2H-SnS2, with +1% equibiaxial strain applied parallel to (0001)
functional: PBE+D3(BJ)
lattice constant a: 3.707 Å
lattice constant c: 5.741 Å
expt.: unstrained SnS2 (CdI2 (brucite) type, one-layer hexagonal, P-3m1): a = 3.638, c = 5.88 Å (single crystal, 300 K, single-crystal X-ray diffraction)